According to DFT (PBEsol), AuAg2Pd2 [Aea2] has a formation enthalpy of 0.1 eV atom⁻¹. At the MACE-MPA-0 (machine-learned potential) level, GeBi<sub>2</sub>Sb<sub>2</sub>Te<sub>7</sub> [P-3m1, trigonal] (remark: doubtful: it includes the strain energy of another functional's geometry) shows a formation enthalpy of -0.2 eV atom⁻¹. According to PBE+U, CaMn<sub>3</sub>Ge<sub>4</sub>O<sub>12</sub> [Im-3, cubic] has a formation enthalpy of -2.2 eV atom⁻¹. At the r2SCAN meta-GGA level, Li2CrO4 [Cmcm] shows a formation enthalpy of -2.1 eV atom⁻¹. Experiment gives Li2CrO4 (R-3) a formation enthalpy of -331.9 kcal/mol (298 K). At the revPBE+D3 level, InAlO<sub>3</sub> [Cm, monoclinic] shows a formation enthalpy of -2.1 eV atom⁻¹. According to DFT (PBEsol), MgZn4S4Se [R3m] has a formation enthalpy of -0.9 eV atom⁻¹. According to DFT (PBEsol), Pb<sub>2</sub>HfTiO<sub>6</sub> [P4/mmm, tetragonal] has a formation enthalpy of -2.5 eV atom⁻¹. According to DFT-LDA, Sn2Ge3SSe4 [Cm] (remark: doubtful: it includes the strain energy of another functional's geometry) has a formation enthalpy of -0.3 eV atom⁻¹. At the DFT (PBEsol) level, AlSc<sub>2</sub>InN<sub>4</sub> [I4/mmm, tetragonal] shows a formation enthalpy of -1.2 eV atom⁻¹. According to PBE+U, Tb<sub>2</sub>Tl<sub>2</sub>V<sub>2</sub>O<sub>7</sub> [P-3m1, trigonal] has a formation enthalpy of -2.3 eV atom⁻¹. According to DFT (PBEsol), Li<sub>2</sub>Co<sub>3</sub>SbO<sub>8</sub> [R-3m, rhombohedral] has a formation enthalpy of -1.5 eV atom⁻¹. According to DFT (PBE), defect chalcopyrite CdGa<sub>2</sub>S<sub>4</sub> [I-4, tetragonal] has a formation enthalpy of -0.7 eV atom⁻¹. At the r2SCAN meta-GGA level, Fe<sub>3</sub>NiB<sub>2</sub> [Cmcm, orthorhombic] shows a formation enthalpy of -0.2 eV atom⁻¹. According to PET-MAD-S 1.6 (machine-learned potential), CuAlPt<sub>2</sub>F<sub>12</sub> [P-1, triclinic] has a formation enthalpy of -2.1 eV atom⁻¹. At the DFT-LDA level, Nb<sub>2</sub>W<sub>2</sub>Se<sub>7</sub>Te [P3m1, trigonal] (remark: doubtful: it includes the strain energy of another functional's geometry) shows a formation enthalpy of -0.7 eV atom⁻¹. At the DFT (PBE) level, Nb<sub>5</sub>Fe<sub>4</sub>Si<sub>4</sub> [I4/m, tetragonal] shows a formation enthalpy of -0.6 eV atom⁻¹. At the DFT (PBEsol) level, Au<sub>4</sub>CoIn<sub>2</sub>Sn [Pmm2, orthorhombic] shows a formation enthalpy of 0.0 eV atom⁻¹. At the AM05 level, PbHfO3 [P4mm] (remark: doubtful: it includes the strain energy of another functional's geometry) shows a formation enthalpy of -2.5 eV atom⁻¹. According to DFT (PBE), In2GaAlSb4 [P3m1] has a formation enthalpy of -0.1 eV atom⁻¹. At the MACE-MPA-0 (machine-learned potential) level, MnFe3 [C2/m] shows a formation enthalpy of 0.1 eV atom⁻¹. At the DFT (PBE) level, AlYSc2O6 [P4/mmm] shows a formation enthalpy of -2.4 eV atom⁻¹. At the MACE-MPA-0 (machine-learned potential) level, Ba<sub>4</sub>Se<sub>3</sub>S [Pm-3m, cubic] shows a formation enthalpy of -2.1 eV atom⁻¹. At the PET-OMat-S (machine-learned potential) level, MoCrSe<sub>6</sub> [Fm-3m, cubic] shows a formation enthalpy of 0.2 eV atom⁻¹. According to r2SCAN+D4, gamma-Si3N4 [Fd-3m] has a formation enthalpy of -1.2 eV atom⁻¹. Experiment gives it a formation enthalpy of -776 kJ/mol (powder, oxide melt drop solution calorimetry).